HCl [R3] by r²SCAN+rVV10 -> cell volume per atom 19.9 Å³/atom; vs observed: HCl (Cmc21): volume 19.77 Å³/atom (diffraction)
lithium lead neodymium sulfide LiPb2NdS4 [Cmmm] by HSE06 (remark: 4f levels left out) -> calculated direct gap Eg^dir 1.28 eV
thallium lead selenide Tl2PbSe2 [P-3m1] by r²SCAN+rVV10 -> E_exfol 23.5 meV/Å^2
Ba2Mg2WSb2O12 [P312] by HSE06 -> calculated bandgap energy 4.20 eV
scandium tungsten carbide ScWC2 [P6_3/mmc] by PBEsol with the coupling to phonons -> γ 21.05 mJ/(mol K²)
cesium palladium hydride CsPdH3 [P6_3/mmc] by r2SCAN -> D_calc 4.44 g/cm^3, energy relative to the most stable decomposition products 35 meV/atom, atomisation energy per atom 2.60 eV per atom, density of states at the Fermi level 0.07 per eV per atom
Lu3Si3B2H [P-62m] by PBEsol -> ρ(300 K) for 8 nm × 8 nm wire 48.0 μΩ cm
Ru5B7 [P-6m2] by PBEsol -> phonon-limited electrical resistivity at 300 K in the lowest-resistivity direction 4.91 μΩ cm, ρ_max/ρ_min over crystal directions 2.17, Ziman resistivity ρe-ph at T = 77 K 0.41 μΩ cm, temperature coefficient of resistivity (TCR) due to electron-phonon scattering at 300 K 0.457 % per K, τ_Drude(300 K) 33.7 fs, ħω_p (PBEsol) 4.93 eV
Na3TbTl4 [Im-3m] by r2SCAN -> D_calc 8.27 g/cm^3, energy relative to the most stable decomposition products -6 meV/atom, density of states at the Fermi level 0.45 per eV per atom
zirconium vanadium phosphide ZrV2P [Cmcm] by a learned potential, which relaxed it where DFT didn't -> MLIP-optimized volume 15.13 Å³/atom, energy of formation from structural optimisation using only a machine-learning force field -0.855 eV per atom, energy relative to competing phases after MLIP-only relaxation 50 meV/atom
KMnP [P4/nmm] by r2SCAN -> largest atomic magnetic moment 3.91 μB, volume magnetization μ0M 0.00 T, E(lowest non-FM order) − E(FM) -456 meV per magnetic atom; vs observed: ordered moment 3.96 μB (powder, for Mn, 12 K, neutron diffraction)
lead lutetium copper selenide PbLuCuSe3 [Cmcm] by DD-r²SCANH with spin-orbit coupling -> Eg^dir − Eg (DD-r2SCANH) 0.40 eV
Cd9Te8Cl2 [C2] by r²SCAN+rVV10 -> largest principal effective mass of holes 10.37 m_e, splitting between the top two valence bands at the VBM 0.30 eV, smallest splitting between the lowest and next conduction bands near the conduction band minimum 1.37 eV, minimum energy spacing between the highest and second-highest valence bands near the band edge 0.06 eV, magnitude of the exchange splitting of the conduction band edge 0.00 eV, abs(Ev↑ − Ev↓) 0.00 eV
LiI [P63/mmc] by r²SCAN+rVV10 -> E_f -1.37 eV per atom; vs observed: LiI (cubic, Fm-3m): formation enthalpy -271 kJ/mol
rubidium nickel selenide RbNi2Se3 [R-3m] by r²SCAN, of the electrons alone, at long wavelengths -> RI 3.532, refractive index anisotropy (Δn) 1.853
scandium tantalum sulfide ScTaS4 [I-4] by r2SCAN -> cell volume per atom 29.2 Å³/atom
ScTeCl [Cccm] by r²SCAN+rVV10 -> D_calc 3.84 g/cm^3, energy relative to the most stable decomposition products 46 meV/atom, atomisation energy per atom 4.55 eV per atom
ytterbium indium nitride Yb3InN [Pm-3m] by r2SCAN (remark: the magnetic order is undecided) -> largest atomic magnetic moment 0.42 μB, volume magnetization μ0M 0.00 T, absolute spin polarisation at the Fermi level 0.0 %, E(lowest non-FM order) − E(FM) -3 meV per magnetic atom
RbICl4 [C2/c] by a fit to the RPA's screening (on r²SCAN's bands) -> inverse screening length μ 1.21 Å⁻¹
IrBe2Al [Fm-3m] by PBE -> D_calc 8.86 g/cm^3, energy relative to the most stable decomposition products 197 meV/atom, atomisation energy per atom 4.94 eV per atom, density of states at the Fermi level 0.35 per eV per atom
tin niobium chloride SnNbCl7 [Cm], gap: HSE06 by the Bethe-Salpeter equation (on r²SCAN's bands, from HSE06's gap) -> first optically allowed excitonic transition energy (using the HSE06 bandgap) 1.21 eV
palladium platinum selenide PdPtSe4 [C2/m] by r²SCAN+rVV10 -> D_calc 8.40 g/cm^3, energy relative to the most stable decomposition products 3 meV/atom, atomisation energy per atom 3.94 eV per atom, density of states at the Fermi level 0.31 per eV per atom
AcTc4Sn2 intermetallic [Cmmm] by anisotropic Eliashberg theory in PBEsol -> anisotropic Eliashberg Tc 0.0 K
Na3Sn intermetallic [Fm-3m] by r2SCAN -> calculated bandgap energy 0.00 eV